DFT results

Crystal & Symmetry & Case & Theory & Remark & Result & observed \\
\hline
Ni$_{15}$FeMn$_{4}$ & P4/mmm & Al$_{Ni}$ center (site 1 of 6), doped with 3.33% aluminum & PBEsol & - & lattice constant a 3.518 Å; lattice constant c 17.47 Å; mean distance from the doped site to its 12 nearest neighbours 2.479 Å; change in volume per atom 0.618 % & - \\
Nb3Rh2Cu2Al & Pmm2 & - & r2SCAN & - & lattice constant a 4.373 Å; lattice constant b 4.388 Å; lattice constant c 6.286 Å; density 8.792 g/cm³; mean distance to the nearest neighbour 2.566 Å; mean distance from Nb to its 4 nearest neighbours 2.654 Å & - \\
W$_{3}$O$_{8}$ & P2/c & Ta$_{W}$ center (site 1 of 2), substitution level 1/12 & r2SCAN & - & lattice constant a 5.006 Å; lattice constant b 5.771 Å; lattice constant c 10.52 Å; mean distance from the doped site to its 6 nearest neighbours 1.995 Å; change in volume per atom 0.086 % & - \\
VMnCuO$_{4}$ & Cmcm & - & r2SCAN & not the ground state & lattice constant a 5.806 Å; lattice constant b 8.673 Å; lattice constant c 6.356 Å & a = 5.787, b = 8.807, c = 6.41 Å (293 K, diffraction, on the paper's own axes) \\
molybdenite (molybdenum disulphide) & P6$_{3}$/mmc & Cu$_{Mo}$ center, doped with 12.5% copper & r²SCAN+D3(BJ) & - & lattice constant a 3.190 Å; lattice constant c 12.27 Å; mean distance from the doped site to its 6 nearest neighbours 2.408 Å; change in volume per atom 0.686 % & - \\
pyrite-type lead dioxide & - & Ge$_{Pb}$ center, doped with 6.25% germanium & r2SCAN & - & lattice constant a 5.322 Å; mean distance from the doped site to its 6 nearest neighbours 1.942 Å; change in volume per atom -2.479 % & - \\
Pb$_{3}$Zr$_{5}$ & P6$_{3}$/mcm & - & r2SCAN & - & lattice constant a 8.622 Å; lattice constant c 5.870 Å & a = 8.529, c = 5.864 Å (D8_8) \\
RuAg & R$\bar{3}$m & - & r2SCAN & - & lattice constant a 2.724 Å; lattice constant c 14.22 Å; density 11.39 g/cm³; mean distance to the nearest neighbour 2.724 Å; shortest distance between two atoms 2.724 Å & - \\